Relaxed structures from a DFT study of vanadium (V, which isn't a vacancy) on Pb's site in PbTiO3 (P4mm)

They can include metastable forms and reference structures, such as a clean host or a free molecule. Learned potentials proposed many of the starting structures, and made any amorphous part.

A periodic cell (O69Pb22Ti23V, charge +3), relaxed in r2SCAN with forces of up to 0.11 eV/Å left:
115
Lattice="-11.5269 3.8423 0 0 -11.5269 4.4826 -3.8423 7.6846 8.9651" pbc="T T T"
V -11.533 3.821 1.011
O -5.739 0.033 1.644
O -1.776 -0.016 1.645
O -9.732 3.835 1.587
O -3.785 -1.846 1.68
O -9.639 0.015 1.673
O -3.815 1.886 1.675
O -7.675 1.981 1.691
O -11.539 2.057 1.654
Ti -9.588 -1.937 2.143
Ti -5.759 -1.883 2.124
Ti -9.527 1.856 2.095
Ti -5.752 1.942 2.139
Ti -1.959 1.997 2.093
Ti -1.978 -1.975 2.229
O -9.563 1.922 3.848
O -1.916 1.955 3.848
O -9.594 5.759 3.85
O -1.891 -5.771 3.878
O -5.76 -5.746 3.907
O -9.612 -1.939 3.903
O -5.744 -1.907 3.881
O -5.754 1.913 3.89
O -9.467 -5.66 3.953
O -1.948 -1.946 3.975
Pb -7.669 -7.665 4.511
Pb -3.82 -7.649 4.524
Pb -11.512 -3.828 4.511
Pb -7.769 3.745 4.548
Pb -3.69 3.759 4.541
Pb -7.651 -3.818 4.559
Pb -3.843 -3.836 4.616
Pb -11.5 0.004 4.592
Pb -7.657 -0.01 4.609
Pb -3.857 -0.001 4.609
Pb -11.516 3.874 4.655
Ti -5.718 5.801 5.916
O -11.519 -5.908 6.071
O -11.506 -1.907 6.147
O -5.724 -7.663 6.189
O -1.863 -7.682 6.173
O -7.651 -5.825 6.213
O -3.835 -5.767 6.216
O -5.762 -3.88 6.219
O -9.629 -3.847 6.189
O -1.903 -3.837 6.177
O -7.678 -1.931 6.187
O -3.84 -1.927 6.189
O -9.59 0.016 6.191
O -5.75 0.012 6.18
O -11.502 1.938 6.179
O -7.676 1.933 6.166
O -3.815 1.944 6.16
O -9.588 3.849 6.155
O -13.432 3.862 6.183
O -5.754 3.877 6.169
O -11.502 5.772 6.182
O -7.644 5.769 6.168
O -13.419 7.693 6.151
Ti -5.714 -5.768 6.649
Ti -9.521 -5.696 6.586
Ti -1.88 -5.73 6.627
Ti -9.6 -1.891 6.621
Ti -5.753 -1.907 6.64
Ti -1.905 -1.908 6.601
Ti -9.591 1.931 6.647
Ti -5.742 1.964 6.608
Ti -13.421 5.783 6.631
Ti -9.552 5.788 6.608
O -13.391 -1.899 8.379
O -9.594 -1.912 8.385
O -5.749 -1.893 8.392
O -13.436 1.924 8.367
O -9.557 1.987 8.409
O -5.728 1.97 8.368
O -13.465 5.845 8.396
O -9.557 5.803 8.367
O -13.324 9.501 8.391
O -5.738 -5.763 8.499
Pb -7.759 -3.687 9.014
Pb -3.779 3.776 8.998
Pb -11.499 7.677 8.993
Pb -7.736 7.755 8.999
Pb -11.507 -3.806 9.078
Pb -3.679 -3.683 9.054
Pb -11.504 0.018 9.092
Pb -7.645 0.026 9.074
Pb -3.832 0.002 9.065
Pb -11.529 3.843 9.077
Pb -7.725 3.812 9.05
O -3.829 -5.774 10.618
O -9.58 -3.82 10.647
O -5.769 -3.838 10.613
O -7.674 -1.899 10.628
O -7.654 1.978 10.638
O -3.823 1.954 10.613
O -9.567 3.888 10.631
O -5.701 3.907 10.646
O -11.501 -1.904 10.664
O -3.813 -1.873 10.672
O -13.389 0.03 10.672
O -9.576 0.034 10.686
O -5.75 0.025 10.65
O -11.498 1.97 10.665
O -13.43 3.86 10.665
O -11.515 5.799 10.668
Ti -13.441 -1.892 11.137
Ti -9.589 -1.891 11.102
Ti -5.738 -1.923 11.127
Ti -5.736 1.929 11.084
Ti -9.593 1.951 11.107
Ti -13.424 1.939 11.177
O -3.94 -3.946 12.868
O -9.542 -1.926 12.873
O -5.877 -1.804 12.865

A periodic cell (O69Pb22Ti23V, charge +1, atomic moments summing to 1.8 μB), relaxed in r2SCAN:
115
Lattice="-11.5269 3.8423 0 0 -11.5269 4.4826 -3.8423 7.6846 8.9651" pbc="T T T"
V -11.525 3.846 0.836
O -1.789 0.006 1.631
O -11.526 2.057 1.633
O -9.734 3.847 1.63
O -3.835 -1.862 1.681
O -9.647 0.018 1.683
O -5.793 0.018 1.668
O -3.824 1.879 1.681
O -7.697 1.975 1.677
Ti -1.957 -1.951 2.117
Ti -9.62 -1.935 2.129
Ti -5.781 -1.902 2.124
Ti -9.569 1.892 2.121
Ti -5.761 1.929 2.126
Ti -1.951 1.964 2.124
O -9.661 -5.822 3.918
O -5.754 -5.776 3.897
O -1.903 -5.771 3.891
O -9.617 -1.929 3.887
O -5.783 -1.917 3.881
O -1.924 -1.918 3.873
O -9.599 1.925 3.876
O -5.766 1.932 3.881
O -1.919 1.935 3.879
O -9.594 5.768 3.878
Pb -7.692 -7.681 4.526
Pb -11.519 -3.841 4.53
Pb -3.844 -7.668 4.557
Pb -7.671 -3.823 4.566
Pb -3.836 -3.833 4.582
Pb -11.515 0.013 4.585
Pb -7.679 0.015 4.596
Pb -3.843 0.014 4.597
Pb -11.518 3.858 4.62
Pb -7.662 3.866 4.618
Pb -3.841 3.862 4.606
O -5.731 -7.694 6.134
O -11.522 -5.891 6.117
O -3.823 -5.777 6.146
O -5.772 -3.853 6.143
O -11.516 -1.91 6.148
O -1.872 -7.697 6.154
O -7.692 -5.814 6.154
O -9.641 -3.854 6.162
O -1.916 -3.835 6.157
O -7.694 -1.94 6.151
O -3.843 -1.924 6.158
O -9.596 0.01 6.179
O -5.769 0.004 6.168
O -11.519 1.929 6.171
O -7.681 1.933 6.182
O -3.842 1.924 6.179
O -13.449 3.85 6.17
O -9.599 3.853 6.184
O -5.754 3.857 6.202
O -11.527 5.77 6.185
O -7.673 5.778 6.206
O -13.452 7.698 6.205
Ti -5.745 -5.774 6.593
Ti -9.565 -5.723 6.606
Ti -1.901 -5.747 6.603
Ti -9.609 -1.905 6.621
Ti -5.765 -1.919 6.606
Ti -1.918 -1.913 6.618
Ti -9.6 1.93 6.639
Ti -5.762 1.93 6.637
Ti -13.45 5.775 6.64
Ti -9.599 5.774 6.638
Ti -5.733 5.795 6.661
O -5.755 -5.776 8.347
O -13.432 -1.918 8.357
O -9.607 -1.919 8.379
O -5.768 -1.925 8.36
O -13.442 1.926 8.373
O -9.595 1.942 8.399
O -5.76 1.929 8.397
O -13.452 5.769 8.399
O -9.609 5.787 8.399
O -5.701 5.83 8.414
O -13.506 9.674 8.411
Pb -3.843 3.847 9.02
Pb -11.521 7.673 9.049
Pb -7.675 7.69 9.015
Pb -11.54 -3.817 9.102
Pb -7.671 -3.837 9.083
Pb -3.84 -3.841 9.05
Pb -11.529 0 9.082
Pb -7.67 -0.02 9.092
Pb -3.843 -0.019 9.068
Pb -11.545 3.823 9.087
Pb -7.704 3.825 9.063
O -3.837 -5.757 10.633
O -5.759 -3.841 10.627
O -3.839 -1.919 10.627
O -13.442 0.004 10.629
O -3.843 1.917 10.636
O -5.722 3.862 10.649
O -11.541 5.781 10.643
O -9.608 -3.838 10.662
O -11.531 -1.908 10.684
O -7.672 -1.929 10.68
O -9.589 0.005 10.661
O -5.76 -0.009 10.677
O -11.527 1.923 10.68
O -7.672 1.945 10.651
O -13.451 3.833 10.673
O -9.595 3.859 10.653
Ti -13.469 -1.887 11.141
Ti -9.6 -1.917 11.112
Ti -5.732 -1.947 11.135
Ti -13.469 1.897 11.131
Ti -9.605 1.926 11.102
Ti -5.753 1.908 11.098
O -5.698 -1.985 12.887
O -9.601 -1.92 12.872

A periodic cell (O69Pb22Ti23V, charge -1, atomic moments summing to 3.4 μB), relaxed in r2SCAN:
115
Lattice="-11.5269 3.8423 0 0 -11.5269 4.4826 -3.8423 7.6846 8.9651" pbc="T T T"
V -11.524 3.846 1.581
O -3.855 -1.946 1.677
O -9.582 -0.018 1.688
O -5.747 0.002 1.694
O -1.981 0.004 1.688
O -11.52 1.859 1.684
O -7.658 1.912 1.682
O -3.853 1.944 1.685
O -9.538 3.85 1.684
Ti -1.947 -1.954 2.132
Ti -9.601 -1.92 2.146
Ti -5.756 -1.914 2.133
Ti -9.566 1.897 2.139
Ti -5.755 1.929 2.144
Ti -1.945 1.961 2.145
O -5.76 -5.755 3.901
O -1.913 -5.756 3.899
O -9.547 -5.705 3.949
O -9.6 -1.91 3.905
O -5.744 -1.909 3.894
O -1.941 -1.941 3.897
O -9.574 1.905 3.905
O -5.756 1.926 3.908
O -1.936 1.949 3.911
O -9.574 5.787 3.906
Pb -7.706 -7.678 4.577
Pb -3.846 -7.672 4.586
Pb -11.524 -3.863 4.572
Pb -7.67 -3.824 4.584
Pb -3.84 -3.83 4.591
Pb -11.522 0.002 4.591
Pb -7.673 0.009 4.594
Pb -3.834 0.011 4.591
Pb -11.518 3.85 4.637
Pb -7.668 3.853 4.603
Pb -3.836 3.861 4.613
O -5.764 -7.672 6.179
O -1.927 -7.656 6.171
O -11.52 -5.695 6.166
O -7.656 -5.728 6.171
O -3.835 -5.743 6.168
O -9.582 -3.811 6.168
O -5.748 -3.827 6.174
O -1.917 -3.833 6.162
O -11.52 -1.906 6.171
O -7.672 -1.897 6.18
O -3.835 -1.911 6.168
O -9.596 0.006 6.164
O -5.746 0.006 6.17
O -11.523 1.916 6.176
O -7.676 1.92 6.181
O -3.836 1.93 6.18
O -13.45 3.846 6.179
O -9.589 3.841 6.179
O -5.758 3.844 6.187
O -11.522 5.776 6.181
O -7.675 5.766 6.19
O -13.445 7.69 6.19
Ti -5.749 -5.753 6.624
Ti -9.565 -5.721 6.625
Ti -1.913 -5.75 6.62
Ti -9.6 -1.91 6.628
Ti -5.754 -1.915 6.625
Ti -1.921 -1.921 6.628
Ti -9.599 1.915 6.63
Ti -5.755 1.921 6.634
Ti -13.446 5.77 6.638
Ti -9.594 5.765 6.635
Ti -5.749 5.769 6.686
O -5.754 -5.754 8.385
O -13.445 -1.911 8.381
O -9.605 -1.92 8.388
O -5.748 -1.921 8.384
O -13.45 1.914 8.384
O -9.61 1.91 8.386
O -5.757 1.91 8.39
O -5.806 5.711 8.431
O -13.442 5.756 8.393
O -9.599 5.757 8.389
O -13.386 9.558 8.431
Pb -11.528 -3.831 9.089
Pb -7.666 -3.844 9.092
Pb -3.839 -3.844 9.133
Pb -11.542 -0.002 9.095
Pb -7.677 -0.015 9.09
Pb -3.836 -0.011 9.095
Pb -11.533 3.83 9.091
Pb -7.687 3.831 9.064
Pb -3.835 3.87 9.058
Pb -11.51 7.682 9.071
Pb -7.644 7.695 9.055
O -5.773 3.818 10.646
O -3.835 -5.771 10.698
O -9.597 -3.841 10.664
O -5.77 -3.844 10.696
O -11.525 -1.923 10.665
O -7.679 -1.919 10.665
O -3.838 -1.912 10.695
O -13.432 0.001 10.697
O -9.609 -0.002 10.66
O -5.758 -0.007 10.662
O -11.528 1.918 10.668
O -7.685 1.903 10.657
O -3.836 1.916 10.659
O -13.442 3.838 10.666
O -9.61 3.835 10.655
O -11.519 5.75 10.654
Ti -9.6 -1.92 11.112
Ti -9.603 1.923 11.11
Ti -5.759 1.916 11.105
Ti -13.447 -1.914 11.17
Ti -5.75 -1.928 11.163
Ti -13.451 1.917 11.17
O -9.6 -1.918 12.868
O -5.811 -1.867 12.908

A periodic cell (O69Pb22Ti23V, atomic moments summing to 2.6 μB), relaxed in r2SCAN:
115
Lattice="-11.5269 3.8423 0 0 -11.5269 4.4826 -3.8423 7.6846 8.9651" pbc="T T T"
V -11.521 3.845 0.985
O -11.525 1.892 1.642
O -3.84 -1.896 1.681
O -9.592 -0.016 1.681
O -5.773 0.008 1.683
O -1.843 0.005 1.703
O -7.685 1.946 1.687
O -3.834 1.903 1.688
O -9.675 3.847 1.711
Ti -1.937 -1.96 2.116
Ti -9.608 -1.933 2.144
Ti -5.768 -1.912 2.133
Ti -9.586 1.885 2.122
Ti -5.759 1.929 2.137
Ti -1.931 1.971 2.122
O -5.764 -5.77 3.91
O -1.923 -5.761 3.902
O -9.6 -1.917 3.902
O -5.763 -1.913 3.891
O -1.916 -1.942 3.872
O -9.609 1.899 3.878
O -5.761 1.928 3.895
O -1.909 1.955 3.879
O -9.605 5.793 3.881
O -9.593 -5.761 3.951
Pb -7.69 -7.682 4.571
Pb -3.846 -7.669 4.578
Pb -11.525 -3.856 4.559
Pb -7.674 -3.827 4.581
Pb -3.842 -3.834 4.587
Pb -11.522 0.004 4.586
Pb -7.68 0.007 4.593
Pb -3.838 0.011 4.588
Pb -11.519 3.855 4.618
Pb -7.669 3.858 4.609
Pb -3.837 3.864 4.617
O -11.522 -5.729 6.126
O -5.747 -7.683 6.166
O -1.927 -7.663 6.16
O -7.681 -5.781 6.171
O -3.837 -5.748 6.165
O -9.589 -3.818 6.165
O -5.769 -3.838 6.165
O -1.916 -3.831 6.161
O -11.52 -1.915 6.169
O -7.681 -1.905 6.171
O -3.839 -1.915 6.158
O -9.604 0.012 6.171
O -5.754 0.008 6.162
O -11.524 1.928 6.167
O -7.683 1.927 6.174
O -3.837 1.924 6.176
O -13.443 3.849 6.16
O -9.604 3.848 6.169
O -5.761 3.849 6.191
O -11.524 5.768 6.176
O -7.679 5.765 6.189
O -13.448 7.694 6.206
Ti -5.75 -5.761 6.62
Ti -9.581 -5.715 6.606
Ti -1.912 -5.743 6.617
Ti -9.604 -1.903 6.628
Ti -5.76 -1.914 6.619
Ti -1.921 -1.915 6.619
Ti -9.604 1.924 6.63
Ti -5.76 1.924 6.631
Ti -13.447 5.77 6.637
Ti -9.598 5.77 6.634
Ti -5.748 5.777 6.678
O -5.756 -5.761 8.377
O -13.447 -1.909 8.375
O -9.604 -1.917 8.388
O -5.756 -1.923 8.376
O -13.451 1.919 8.375
O -9.609 1.923 8.388
O -5.766 1.911 8.389
O -13.443 5.751 8.393
O -9.598 5.77 8.393
O -5.774 5.756 8.428
O -13.437 9.608 8.434
Pb -3.844 3.859 9.045
Pb -7.669 7.69 9.049
Pb -11.536 -3.822 9.097
Pb -7.671 -3.837 9.095
Pb -3.841 -3.843 9.102
Pb -11.536 -0.002 9.096
Pb -7.674 -0.017 9.096
Pb -3.844 -0.014 9.094
Pb -11.541 3.826 9.095
Pb -7.694 3.828 9.066
Pb -11.52 7.677 9.065
O -5.776 3.825 10.643
O -3.841 -5.764 10.678
O -9.605 -3.839 10.667
O -5.771 -3.844 10.674
O -11.532 -1.918 10.682
O -7.679 -1.923 10.679
O -3.84 -1.922 10.678
O -13.439 0 10.675
O -9.607 -0.002 10.666
O -5.758 -0.015 10.678
O -11.532 1.92 10.678
O -7.687 1.909 10.659
O -3.842 1.922 10.66
O -13.452 3.828 10.679
O -9.595 3.842 10.66
O -11.527 5.755 10.653
Ti -9.604 -1.918 11.12
Ti -9.608 1.921 11.117
Ti -5.763 1.907 11.109
Ti -13.458 -1.903 11.168
Ti -5.746 -1.94 11.164
Ti -13.46 1.903 11.167
O -9.603 -1.92 12.88
O -5.772 -1.919 12.913

A periodic cell (O69Pb22Ti23V, charge +2, atomic moments summing to 0.9 μB), relaxed in r2SCAN:
115
Lattice="-11.5269 3.8423 0 0 -11.5269 4.4826 -3.8423 7.6846 8.9651" pbc="T T T"
V -0.257 -0.267 0.797
O -9.884 3.736 1.409
O -3.844 -1.894 1.739
O -9.663 0.019 1.712
O -5.793 0.023 1.688
O -3.828 1.861 1.702
O -7.711 1.986 1.679
O -1.851 -0.082 1.772
O -11.6 1.996 1.792
Ti -5.801 -1.906 2.14
Ti -9.56 1.897 2.139
Ti -1.953 1.948 2.12
Ti -9.617 -1.948 2.156
Ti -5.78 1.942 2.153
Ti -2.038 -2.028 2.309
O -9.68 5.626 3.728
O -9.57 -5.76 3.889
O -5.779 -5.811 3.885
O -1.921 -5.801 3.882
O -9.627 -1.965 3.91
O -5.809 -1.928 3.896
O -1.87 1.935 3.87
O -9.555 2.002 3.886
O -5.797 1.979 3.909
O -1.995 -1.987 4.055
Pb -7.72 -7.718 4.466
Pb -3.853 -7.684 4.535
Pb -11.542 -3.894 4.487
Pb -7.689 -3.855 4.543
Pb -3.878 -3.877 4.622
Pb -11.507 -0.013 4.615
Pb -7.667 0.035 4.623
Pb -3.882 0.018 4.642
Pb -11.479 3.883 4.632
Pb -3.84 3.851 4.572
Pb -7.619 3.919 4.697
O -11.616 -6.062 5.911
O -5.736 -7.726 6.103
O -7.74 -5.917 6.117
O -9.706 -3.925 6.137
O -7.714 -1.973 6.141
O -11.522 -1.918 6.122
O -13.457 7.681 6.123
O -1.845 -7.732 6.152
O -3.834 -5.816 6.165
O -5.812 -3.895 6.166
O -1.923 -3.864 6.178
O -3.877 -1.949 6.186
O -9.583 0.007 6.194
O -5.791 0.01 6.193
O -11.505 1.924 6.198
O -3.851 1.929 6.176
O -7.66 1.968 6.213
O -13.473 3.853 6.193
O -9.588 3.879 6.22
O -11.511 5.762 6.207
O -5.695 3.947 6.373
O -7.593 5.82 6.386
Ti -9.631 -5.824 6.457
Ti -5.776 -5.813 6.588
Ti -1.902 -5.771 6.598
Ti -9.619 -1.949 6.588
Ti -5.791 -1.929 6.605
Ti -1.921 -1.919 6.579
Ti -9.59 1.936 6.64
Ti -13.44 5.779 6.615
Ti -5.751 1.99 6.676
Ti -9.55 5.78 6.703
Ti -5.562 5.945 6.69
O -5.791 -5.824 8.338
O -9.607 -1.962 8.345
O -13.457 1.91 8.345
O -13.457 9.517 8.329
O -13.413 -1.941 8.352
O -5.797 -1.938 8.361
O -5.745 1.926 8.433
O -9.562 1.965 8.406
O -13.494 5.847 8.385
O -4.949 6.561 8.385
O -9.62 5.816 8.46
Pb -11.511 -3.877 9.049
Pb -7.675 -3.868 9.03
Pb -3.768 -3.79 8.961
Pb -11.522 -0.009 9.048
Pb -7.675 -0.037 9.036
Pb -3.836 -0.022 9.045
Pb -11.54 7.668 9.041
Pb -11.562 3.822 9.07
Pb -7.76 3.776 9.093
Pb -3.789 3.775 9.056
Pb -7.758 7.739 9.057
O -3.818 -5.742 10.514
O -5.739 -3.85 10.495
O -9.596 -3.874 10.622
O -7.675 -1.972 10.582
O -11.505 -1.938 10.644
O -3.839 -1.928 10.62
O -13.421 -0.007 10.613
O -9.581 -0.02 10.645
O -11.523 1.921 10.633
O -7.686 1.94 10.631
O -3.847 1.919 10.634
O -13.456 3.836 10.648
O -9.606 3.849 10.643
O -5.774 -0.017 10.654
O -5.755 3.857 10.689
O -11.557 5.778 10.661
Ti -9.578 -1.953 11.062
Ti -13.414 -1.927 11.069
Ti -5.754 -1.929 11.072
Ti -13.461 1.891 11.108
Ti -9.621 1.897 11.089
Ti -5.766 1.899 11.092
O -9.534 -1.998 12.828
O -5.838 -1.968 12.814

A periodic cell (O69Pb22Ti23V, charge +1, atomic moments summing to 1.8 μB), relaxed in r2SCAN:
115
Lattice="-11.5269 3.8423 0 0 -11.5269 4.4826 -3.8423 7.6846 8.9651" pbc="T T T"
V -11.69 3.681 0.735
O -9.807 3.791 1.51
O -3.84 -1.882 1.696
O -9.643 0.027 1.705
O -5.796 0.028 1.693
O -1.86 -0.028 1.73
O -3.829 1.891 1.692
O -11.562 1.993 1.744
O -7.708 1.984 1.682
Ti -9.617 -1.928 2.146
Ti -5.785 -1.896 2.131
Ti -5.774 1.944 2.142
Ti -1.94 1.944 2.131
Ti -1.984 -1.963 2.219
Ti -9.582 1.917 2.151
O -9.655 5.693 3.797
O -9.604 -5.769 3.889
O -5.773 -5.787 3.888
O -1.922 -5.765 3.882
O -9.617 -1.936 3.902
O -5.785 -1.912 3.888
O -1.885 1.946 3.887
O -9.574 1.981 3.904
O -5.781 1.969 3.899
O -1.971 -1.951 3.971
Pb -7.733 -7.698 4.507
Pb -11.539 -3.881 4.513
Pb -3.851 -7.676 4.557
Pb -7.692 -3.843 4.555
Pb -3.857 -3.847 4.595
Pb -11.515 0.008 4.601
Pb -7.671 0.032 4.612
Pb -3.862 0.022 4.626
Pb -11.494 3.884 4.628
Pb -3.851 3.863 4.603
Pb -7.626 3.918 4.687
O -11.578 -5.965 5.999
O -5.741 -7.702 6.116
O -1.864 -7.709 6.147
O -7.727 -5.856 6.125
O -9.678 -3.886 6.139
O -7.705 -1.95 6.147
O -11.524 -1.906 6.128
O -3.834 -5.79 6.151
O -5.795 -3.865 6.151
O -1.923 -3.843 6.166
O -3.861 -1.929 6.174
O -9.588 0.014 6.184
O -5.782 0.014 6.182
O -11.514 1.935 6.186
O -3.849 1.927 6.189
O -7.668 1.958 6.202
O -13.461 3.858 6.185
O -9.592 3.876 6.216
O -11.522 5.774 6.203
O -13.462 7.695 6.17
O -5.72 3.912 6.33
O -7.636 5.814 6.336
Ti -9.625 -5.789 6.522
Ti -5.773 -5.788 6.578
Ti -1.907 -5.76 6.595
Ti -9.617 -1.927 6.595
Ti -5.781 -1.919 6.604
Ti -1.92 -1.91 6.598
Ti -9.597 1.938 6.639
Ti -13.447 5.782 6.639
Ti -5.756 1.966 6.675
Ti -9.582 5.785 6.697
Ti -5.627 5.903 6.717
O -5.784 -5.796 8.33
O -13.426 -1.93 8.35
O -9.612 -1.94 8.353
O -5.79 -1.925 8.359
O -13.448 1.924 8.358
O -5.761 1.911 8.431
O -9.58 1.953 8.401
O -13.458 5.801 8.4
O -5.261 6.266 8.434
O -13.527 9.622 8.366
O -9.64 5.802 8.453
Pb -3.81 -3.809 8.989
Pb -7.679 -3.863 9.069
Pb -11.528 -3.843 9.079
Pb -11.528 -0.004 9.058
Pb -7.676 -0.026 9.063
Pb -3.839 -0.001 9.06
Pb -11.554 3.835 9.079
Pb -7.745 3.793 9.096
Pb -3.816 3.858 9.066
Pb -11.534 7.686 9.065
Pb -7.689 7.721 9.059
O -5.743 -3.832 10.537
O -3.824 -5.733 10.55
O -7.678 -1.951 10.633
O -3.836 -1.915 10.615
O -13.434 0.008 10.611
O -9.591 -0.006 10.647
O -11.525 1.922 10.646
O -7.685 1.943 10.636
O -3.845 1.925 10.648
O -9.601 3.853 10.649
O -9.614 -3.852 10.651
O -11.526 -1.917 10.669
O -5.771 -0.008 10.669
O -13.45 3.845 10.653
O -5.753 3.868 10.656
O -11.545 5.783 10.656
Ti -13.45 -1.899 11.098
Ti -9.596 -1.931 11.095
Ti -5.743 -1.935 11.095
Ti -13.462 1.906 11.106
Ti -9.618 1.91 11.094
Ti -5.758 1.917 11.091
O -5.751 -2.014 12.844
O -9.579 -1.944 12.854

A periodic cell (O69Pb22Ti23V, charge +1, atomic moments summing to 1.8 μB), relaxed in r2SCAN:
115
Lattice="-11.5269 3.8423 0 0 -11.5269 4.4826 -3.8423 7.6846 8.9651" pbc="T T T"
V -11.493 3.82 0.827
O -1.776 -0.001 1.603
O -3.839 -1.858 1.678
O -9.648 0.017 1.677
O -5.8 0.015 1.658
O -3.824 1.871 1.677
O -11.523 2.045 1.656
O -7.7 1.969 1.671
O -9.723 3.842 1.662
Ti -9.626 -1.936 2.125
Ti -5.784 -1.904 2.121
Ti -1.961 -1.945 2.117
Ti -9.567 1.886 2.135
Ti -5.763 1.929 2.12
Ti -1.945 1.954 2.106
O -9.674 -5.852 3.914
O -5.762 -5.774 3.896
O -1.911 -5.775 3.886
O -9.619 -1.923 3.882
O -5.788 -1.918 3.878
O -1.936 -1.907 3.872
O -9.591 1.911 3.889
O -5.771 1.929 3.875
O -1.913 1.924 3.861
O -9.608 5.78 3.882
Pb -7.702 -7.677 4.529
Pb -3.845 -7.674 4.55
Pb -11.527 -3.845 4.522
Pb -7.675 -3.823 4.568
Pb -3.843 -3.835 4.582
Pb -11.522 0.011 4.584
Pb -7.685 0.013 4.595
Pb -3.848 0.016 4.595
Pb -11.531 3.863 4.617
Pb -7.67 3.866 4.615
Pb -3.844 3.861 4.601
O -5.735 -7.695 6.136
O -1.87 -7.702 6.147
O -11.517 -5.903 6.095
O -3.828 -5.779 6.145
O -5.776 -3.854 6.141
O -11.522 -1.91 6.14
O -7.698 -5.811 6.153
O -9.649 -3.854 6.157
O -1.923 -3.836 6.154
O -7.7 -1.943 6.151
O -3.85 -1.923 6.157
O -9.602 0.008 6.178
O -5.776 0.005 6.169
O -11.527 1.928 6.168
O -7.687 1.935 6.181
O -3.848 1.924 6.177
O -13.455 3.852 6.169
O -9.608 3.854 6.181
O -5.759 3.856 6.189
O -11.538 5.774 6.185
O -7.683 5.778 6.203
O -13.466 7.706 6.227
Ti -5.75 -5.777 6.591
Ti -1.906 -5.751 6.597
Ti -9.573 -5.721 6.61
Ti -9.618 -1.906 6.618
Ti -5.772 -1.918 6.605
Ti -1.924 -1.912 6.615
Ti -9.608 1.931 6.633
Ti -5.768 1.931 6.634
Ti -13.458 5.778 6.648
Ti -9.609 5.776 6.634
Ti -5.743 5.795 6.65
O -5.762 -5.778 8.344
O -13.435 -1.923 8.351
O -9.623 -1.922 8.375
O -5.774 -1.925 8.359
O -13.447 1.928 8.369
O -9.604 1.943 8.393
O -5.766 1.938 8.393
O -13.46 5.76 8.406
O -9.622 5.79 8.395
O -5.699 5.816 8.402
O -13.588 9.754 8.416
Pb -3.852 -3.836 9.038
Pb -3.853 3.853 9.023
Pb -7.674 7.691 9.008
Pb -11.556 -3.808 9.111
Pb -7.684 -3.833 9.079
Pb -11.538 0 9.079
Pb -7.682 -0.015 9.085
Pb -3.85 -0.016 9.066
Pb -11.552 3.819 9.084
Pb -7.709 3.826 9.059
Pb -11.515 7.663 9.055
O -3.849 -5.754 10.611
O -5.768 -3.839 10.626
O -3.848 -1.916 10.622
O -13.456 0.007 10.605
O -7.681 1.947 10.647
O -3.85 1.918 10.637
O -9.602 3.859 10.65
O -5.729 3.865 10.648
O -11.545 5.783 10.635
O -9.618 -3.834 10.662
O -11.547 -1.9 10.707
O -7.683 -1.926 10.667
O -9.595 0.007 10.659
O -5.769 -0.004 10.662
O -11.535 1.92 10.678
O -13.457 3.831 10.678
Ti -13.494 -1.87 11.148
Ti -9.611 -1.914 11.114
Ti -5.745 -1.941 11.122
Ti -13.479 1.895 11.127
Ti -9.612 1.926 11.101
Ti -5.76 1.911 11.094
O -5.727 -1.957 12.874
O -9.595 -1.918 12.874

A periodic cell (O36Pb11Ti12V, charge +1, atomic moments summing to 1.8 μB), relaxed in r2SCAN with forces of up to 0.16 eV/Å left:
60
Lattice="7.6846 -3.8423 4.4826 3.8423 7.6846 -4.4826 -3.8423 7.6846 4.4826" pbc="T T T"
V 4.032 7.819 -3.696
O 3.931 5.951 -2.919
Ti 5.837 5.741 -2.334
O 5.756 5.728 -0.576
O 2.028 5.871 -0.629
O 1.918 9.591 -0.587
O 1.577 1.513 -0.486
Pb 7.805 3.838 0.042
Pb 0.015 3.866 0.087
Pb 3.937 3.909 0.106
Pb 0.034 7.704 0.117
Pb 3.873 7.716 0.126
Pb -0.002 11.492 0.126
Pb 3.897 11.518 0.141
O 9.854 3.894 1.535
O 5.859 0.01 1.681
O 0.078 1.857 1.737
O 3.891 1.905 1.683
O 7.789 2.007 1.682
O 1.952 3.851 1.685
O 5.793 3.851 1.651
O 7.764 5.717 1.665
O 0.044 5.787 1.695
O 3.883 5.761 1.682
O 1.98 7.697 1.723
O 5.831 7.689 1.672
O 3.886 9.633 1.717
O 1.909 11.542 1.729
O 1.898 0.029 1.752
O 0.006 9.565 1.841
Ti 5.838 1.93 2.097
Ti 9.673 1.918 2.104
Ti 5.821 5.774 2.109
Ti 9.629 5.798 2.139
Ti 2.035 1.993 2.18
Ti -1.881 5.786 2.197
Ti 1.952 5.782 2.154
Ti 1.944 9.598 2.192
Ti 5.831 9.618 2.172
O 5.909 -1.877 3.914
O 5.839 1.91 3.856
O 2.029 1.99 3.937
O -1.858 5.833 3.943
O 1.949 5.776 3.912
O 5.861 5.798 3.864
O 5.808 9.55 3.92
O 2.016 9.61 3.949
Pb 3.903 0.032 4.575
Pb 3.887 3.829 4.581
Pb 0.053 7.658 4.582
Pb 3.927 7.679 4.567
O 5.796 3.835 6.136
O 3.912 5.782 6.125
O 5.853 0.005 6.195
O 3.906 1.904 6.17
O 1.976 3.857 6.191
O 0.05 5.799 6.225
O 5.863 7.686 6.311
Ti 5.729 5.656 6.748
Ti 2.016 5.772 6.651
